DFT results

coulsonite (FeV₂O₄) by r2SCAN+U => enthalpy of formation -2.25 eV/atom
Li4Mn2P3 (space group Imm2), double counting: fixed, kelvin: 600 by PBEsol+DMFT at 600 K with a fixed double counting => magnetic-ion contribution to the states at the poorer edge of the DMFT gap (0 if there is no gap or a wide band sets it) 0.0 %
Sr₅La₂V₂O₁₁ (space group I4/mmm) by r2SCAN+U => magnetic moment 0.00 μ_B/atom
PbLuO2F (space group Pnma), compare: mixture by PBEsol => PBEsol equilibrium volume 15.74 A^3/atom, energy of formation ΔEf (GGA-PBEsol) -2.724 eV/atom
LaC₂ (space group Pa3̄) by PBE => enthalpy of formation 0.06 eV/atom; vs experimental value: LaC2 (I4/mmm): formation enthalpy = -17 kcal/mol (298 K)
Co₆Ni (space group R3̄), transition: Curie by PBE force theorem => Curie–Weiss temperature from the magnetic force theorem 1593 K, magnon bandwidth from the magnetic force theorem 618 meV, spin-wave stiffness D from the magnetic force theorem 650 meV Å²
Cu₃SnI₆ (space group P312) by HSE06 => calculated Eg^dir 0.32 eV
Re2FeB2 (space group Immm) by r²SCAN => max. atomic moment 1.62 μ_B, saturation magnetic polarisation Js 0.35 T, magnitude of the spin polarization at the Fermi level 19 %, lowest energy among non-FM spin configurations, referenced to FM 16.9 meV per magnetic atom
Ba₂CuTcO₆ (space group Fm3̄m) by r²SCAN (remark: the magnetic order is undecided) => max. atomic moment 0.37 μ_B, saturation magnetic polarisation Js 0.00 T, magnitude of the spin polarization at the Fermi level 100 %, lowest energy among non-FM spin configurations, referenced to FM -2 meV per magnetic atom
SrBCF (space group Cmce) by r²SCAN => ρ 4.06 g cm⁻³, E_compound − E_competing phases 29 meV/atom, cohesive energy of the solid 5.92 eV/atom
NaLiTe (space group P6₃/mmc) by r2SCAN+rVV10 => average volume per atom 24.3 A^3/atom; vs experimental value: NaLiTe (Pnma): volume = 25.07 Å³/atom (diffraction)
TlCuTe (space group Pnma) by r2SCAN+rVV10 => magnetic moment 0.00 μ_B/atom
vacancy-ordered double perovskite Cs₂TiCl₆ by HSE06 => calculated Eg^dir 3.63 eV
cristobalite-like BPO₄ by DD-r2SCANH => calculated E_gap 12.10 eV
BaAsBr (space group Pnma) by PBE => average volume per atom 31.8 A^3/atom
Ca₂MnO₃ (space group C2/m), double counting: following, kelvin: 600 by PBEsol+DMFT at 600 K, paramagnetic => DMFT band gap in the paramagnetic phase 4.8 eV, largest long-lived local moment along one axis in paramagnetic DMFT 4.9 μ_B, highest DMFT-calculated instantaneous local moment along the quantization axis 4.88 μ_B
RbTlF₂ (space group Fd3̄m) by r²SCAN => average volume per atom 21.9 A^3/atom
Rb₄(O₂)Br₂ (space group I4/mmm) by G0W0@HSE06 => minimum direct energy gap Eg from HSE06-based G₀W₀ 4.70 eV, G0W0 offset of the lowest direct gap above the band gap (HSE06 starting point) 0.45 eV
Ruddlesden-Popper Sr₃Fe₂O₇ by r²SCAN => enthalpy of formation -2.43 eV/atom
TlYC₄N₄ (space group P4/nbm) by a learned potential, on a structure that the potential relaxed and DFT didn't => volume of the MLFF-optimized structure without DFT optimization 16.32 A^3/atom, E_f (MLIP energy and geometry, not DFT-relaxed) 0.067 eV/atom, machine-learned force field energy above the hull of competing phases (MLFF-optimised geometry, not optimised by DFT) 535 meV/atom
TlHgF₃ (space group Pm3̄m) by PBE => magnetic moment 0.00 μ_B/atom
NaCoCr₂O₈ (space group C2/m) by r²SCAN => enthalpy of formation -1.76 eV/atom
NiPdCl₄ (space group P2₁/m), transition: Néel by r2SCAN+U+rVV10 fit to orders, mean field => T_N^MF (total-energy mapping) 263 K
K₂NaCoCl₆ (space group C2/m) by r2SCAN+rVV10 => average volume per atom 24.5 A^3/atom
Sc₉Cl₁₁ (space group Amm2) by r²SCAN => ρ 2.43 g cm⁻³, E_compound − E_competing phases 33 meV/atom, cohesive energy of the solid 4.35 eV/atom, total DOS at the Fermi energy 0.26 per eV per atom
Ba₁₂Cr₁₀O₂₅(BO₃)₂ (space group P6̄m2) by r2SCAN+U => average volume per atom 14.6 A^3/atom
BaBi₂O₆ (space group P3̄1m) by HSE06 => calculated Eg^dir 2.89 eV, calculated electronic band gap Eg with SOC included 2.88 eV; vs experimental value: band gap = 2.6 eV (powder, 295 K, diffuse reflectance), optical gap = 1.93 eV (diffuse reflectance)
ScInTe₃ (space group Fddd) by r2SCAN+rVV10 => magnetic moment 0.00 μ_B/atom
EuZn₂Ge₂ (space group I4/mmm) by r²SCAN => enthalpy of formation -0.45 eV/atom
KCdP7 (space group P321), start: r²SCAN by G0W0@r2SCAN => smallest direct energy gap from single-shot GW with r²SCAN orbitals and eigenvalues 3.24 eV, offset of the smallest direct gap above the band gap in G0W0 starting from r2SCAN 0.00 eV
LuFe4Hf3O12 (space group Pc) by r2SCAN+U => ρ 8.25 g cm⁻³, E_compound − E_competing phases 48 meV/atom
Ca₂MnRuO₆ (space group P2₁/c) by r2SCAN+U => enthalpy of formation -2.37 eV/atom